Calculations on the (010) surface of SiSn (space group Cm) (6.3 Å film, hydrogen-capped) with r²SCAN yield an electron affinity of 3.36 eV.
With PBE+D3, we obtain for a sheet of beta-InSe (space group P63/mmc) (1 layer) an electron affinity of 4.23 eV. Experiment gives InSe (layered, R3m) an electron affinity of 4.45 eV (few layers).
Calculations on the (010) surface of GaAlSe3 (space group Cc) (13.7 Å film) with GGA-PBEsol yield an electron affinity of 4.62 eV.
Calculations on an isolated sheet of WS2 (tungsten disulphide) (space group P6_3/mmc) (1-layer slab) with r²SCAN yield an electron affinity of 3.85 eV. Experiment gives WS2 (R3m) an electron affinity of 3.62 eV (film, 1 layer, inverse photoemission with UPS).
Calculations on the (110) chalcopyrite copper gallium selenide surface (4.0 Å thick film) with DFT-LDA yield an electron affinity of 4.10 eV. Measurements on CuGaSe2 (I-42d) find an electron affinity of 4 eV.
With r²SCAN, we obtain for a thin (11-20)-oriented layer of C2HfSi (~10 Å thick, indexed on the ordered crystal's axes, outermost Hf replaced by V) an electron affinity of 4.18 eV.
With DFT-LDA, we obtain for a sheet of SnSb2Se2Te2 (space group R3m) (1 layer) (remark: doubtful) an electron affinity of 4.71 eV.
With PBE+D3(BJ), we obtain for the (11-20) surface of 2H-CuGaO2 (space group P63/mmc) (5.9 Å film) an electron affinity of 4.11 eV.
Calculations on the (11-20) AlAs3GaIn surface (space group P3m1) (8.2 Å thick film) with DFT-LDA yield an electron affinity of 4.26 eV.
With PBE0@PBE, we obtain for an isolated sheet of GaIn5Se6 (remark: doubtful) an electron affinity of 3.72 eV.
With r²SCAN, we obtain for the (11-20) facet of LiBC (lithium borocarbide) (space group P6_3/mmc) (4.1 Å thick film) an electron affinity of 3.43 eV.
Calculations on an isolated sheet of Hf2Se6Zr with HSE06@PBE yield an electron affinity of 4.64 eV.
Calculations on an isolated sheet of GaInSe2 (space group P-3m1) (layer count 2) with HSE06@PBE yield an electron affinity of 4.34 eV.
With GGA-PBE, we obtain for the (111) diamond cubic elemental silicon surface (H-terminated 12.6 Å slab) an electron affinity of 3.78 eV.
With PBE0@PBE, we obtain for the (11-20) As2Ga3P surface (space group P3m1) (5.9 Å thick film) an electron affinity of 4.34 eV.
With r²SCAN, we obtain for the (11-20) As4In5N surface (space group R3m) (8.5 Å thick film) an electron affinity of 4.47 eV.